Calculated properties

PBEsol run on wurtzite AlN in No. 186 finished: lowest Γ-point phonon frequency excluding acoustic modes (imaginary reported as negative) = 235.5 cm⁻¹, isotropic average of the lattice thermal conductivity tensor at room temperature = 304.6 W/(m K), phonon thermal conductivity κ_ph in the plane normal to c at room temperature = 314.8 W/(m K), lattice thermal conductivity parallel to c (300 K) = 284.2 W/(m K), orientation-averaged phonon thermal conductivity at room temperature for isotopically pure material = 305.0 W/(m K); vs expt.: thermal conductivity = 180 W/(m K) (ceramic, sintered), thermal conductivity = 316 W/(m K) (single crystal, 295 K), thermal conductivity = 2.5 W/(cm K) (single crystal, 300 K, grown by sublimation)
PBEsol run on Pd₂AuAgSn in No. 156 finished: lowest Γ-point phonon frequency excluding acoustic modes (imaginary reported as negative) = 76.33 cm⁻¹
MEAM (force field) run on rock-salt TiN in Fm-3m, +0.8% uniaxial strain along [111] finished: lowest Γ-point phonon frequency excluding acoustic modes (imaginary reported as negative) = 541.2 cm⁻¹
LDA run on RuIr in P4/mmm, on the lattice of NbIr finished: lowest Γ-point phonon frequency excluding acoustic modes (imaginary reported as negative) = 89.39 cm⁻¹